In experiments on Mg2GeO4 (Fd-3m), the volume is 10.01 Å³/atom (diffraction). TPSS gives Mg2GeO4 in C2/m a volume of 10.2 A^3/atom.

r²SCAN predicts that La6MoO12 in R-3 has a volume of 16.0 A^3/atom.

r²SCAN gives LiFeO2 in I4_1/amd (spin-parallel state) (remark: doubtful) a volume of 8.9 A^3/atom.

BEEF-vdW gives Ni4AuIn in C2/m (at 5 gigapascals) a volume of 13.4 A^3/atom.

GGA-PBEsol predicts that MnCo7 in P-6m2 (remark: doubtful) has a volume of 10.3 A^3/atom.

Experiment gives unstrained Y2S3 (P21/m) a volume of 23.57 Å³/atom (293 K, diffraction). r²SCAN predicts that Y2S3 in Fddd (ε_biax = -2% in the (001) plane) has a volume of 25.3 A^3/atom.

GGA-PBEsol gives ZrCo6Ge4Si2 in P-6m2 (ε_biax = +1% in the (0001) plane) a volume of 12.6 A^3/atom.

In the lab, unstrained ZrTiSe4 (P2/m) shows a volume of 23.13 Å³/atom (diffraction). rVV10 gives ZrTiSe4 in P2/m (-3% uniaxial strain parallel to [010]) a volume of 23.9 A^3/atom.

GGA-PBEsol predicts that Na2Li2RhO4 in C2/m has a volume of 11.0 A^3/atom.

PET-MAD-S 1.6 (machine-learned potential) gives La2AsTe in Cmme a volume of 31.9 A^3/atom.

PET-OMAD-S (machine-learned potential) gives Au2In2Sb in P3m1 (at 3 gigapascals) a volume of 22.8 A^3/atom.

Experiment gives unstrained ScN (Fm-3m) a volume of 10.94 Å³/atom (diffraction). DFT-LDA gives rock-salt ScN in Fm-3m (+1% biaxial strain in the (001) plane) a volume of 11.0 A^3/atom.